First-principles data

formula & space group & case & theory & volume [Å^3/atom] & experiment \\
\hline
NbWGe$_2$ & Pmmm, No. 47 & at 3 gigapascals & PET-OMat-S (machine-learned potential) & 16.2 & - \\
C54 TiSi$_2$ & - & at 12 gigapascals & DFT (PBEsol) & 12.9 & TiSi2 (Fddd) at ambient pressure: volume = 14.14 Å³/atom (diffraction) \\
Co$_4$InBi & P$\bar{6}$m2, No. 187 & - & SevenNet-0 (machine-learned potential) & 14.6 & - \\
half-Heusler TiNiSi & - & - & DFT (PBE) & 14.4 & TiNiSi (Pnma): volume = 13.19 Å³/atom (diffraction) \\
anatase HfO$_2$ & - & - & DFT (PBE) & 14.1 & HfO2 (P21/c): volume = 11.53 Å³/atom (diffraction) \\
CdTe & - & biaxially strained by +1% in the (110) plane & DFT (PBE) & 36.5 & unstrained CdTe (F-43m): volume = 34.01 Å³/atom (diffraction) \\
RuPtCu2Al8 & C222 & - & DFT (PBEsol) & 15.1 & - \\
AgCu2Ni & F-43m & - & EAM (force field) & 13.5 & - \\